First-principles data

When TiN (Fm-3m) is measured, the bulk modulus is 288 GPa (rock salt (B1)). r²SCAN gives titanium nitride a bulk modulus of 295 GPa.
PET-OMat-S (machine-learned potential) gives Mo2K3O7Cl in P63/mmc a bulk modulus of 25 GPa.
PET-OMAD-S (machine-learned potential) predicts that GaIn5As6 in Pm has a bulk modulus of 54 GPa.
Measurements on MnB2 (P6/mmm) find a bulk modulus of 169.9 GPa (powder, X-ray diffraction in a diamond anvil cell). PBE gives manganese diboride in P6/mmm (remark: not the ground state) a bulk modulus of 264 GPa.
SevenNet-l3i5 (machine-learned potential) predicts that L12-ordered Au3Cu has a bulk modulus of 136 GPa.
In the lab, unstrained CdTe (F-43m) shows a bulk modulus of 42.4 GPa. PET-OMat-S (machine-learned potential) gives cadmium telluride (lattice parameters set to HgTe values) a bulk modulus of 31 GPa.
MEAM (force field) predicts that Ni6CoMn in P4/mmm has a bulk modulus of 186 GPa.
SevenNet-l3i5 (machine-learned potential) gives Zr3Si3N8 in R3 a bulk modulus of 154 GPa.
Experimentally, Au (fcc, Fm-3m) has a bulk modulus of 180 GPa. EAM (force field) gives hcp Au in P63/mmc a bulk modulus of 166 GPa.
Stillinger-Weber (force field) gives ZnHgCd3Se5 in Cc a bulk modulus of 56 GPa.
MACE-MPA-0 (machine-learned potential) gives CoMnO2 in I41/amd a bulk modulus of 154 GPa.
PET-OMat-S+D3(BJ) (machine-learned potential) gives ordered In0.25Ga0.75Te in P3m1 a bulk modulus of 28 GPa.
SevenNet-l3i5 (machine-learned potential) gives Ta2LiNaO6 in R3 a bulk modulus of 104 GPa.
MACE-MPA-0 (machine-learned potential) predicts that Cd3Mn2Te5 in R-3m (remark: not the ground state) has a bulk modulus of 44 GPa.
PET-OMat-S (machine-learned potential) gives W4Ag in I4/mmm a bulk modulus of 214 GPa.
r²SCAN+D3(BJ)-ATM predicts that Ga3InTe2Se2 in P3m1 has a bulk modulus of 26 GPa.
PBE predicts that tin diselenide in I-42d has a bulk modulus of 10 GPa.
PBEsol predicts that ordered Sn0.25Si0.75 in P-4m2 (lattice parameters set to GeSi3 values) has a bulk modulus of 123 GPa.
PET-OMat-S (machine-learned potential) predicts that Pt7CoSi8 in Pm has a bulk modulus of 177 GPa.
SevenNet-0 (machine-learned potential) predicts that MgCuNi in P3m1 has a bulk modulus of 106 GPa.
PBEsol gives tantalum tetratelluride in P4/mcc a bulk modulus of 40 GPa.
Experiment gives MoP (WC-type hexagonal, P-6m2) a bulk modulus of 213 GPa (powder, 300 K, high-pressure synchrotron XRD). PBEsol predicts that molybdenum phosphide in P63/mmc has a bulk modulus of 169 GPa.
PBEsol gives Pb3Si5 in Amm2 a bulk modulus of 52 GPa.
PET-MAD-S 1.6 (machine-learned potential) gives ordered Sc0.5Ga0.5N in P3m1 a bulk modulus of 154 GPa.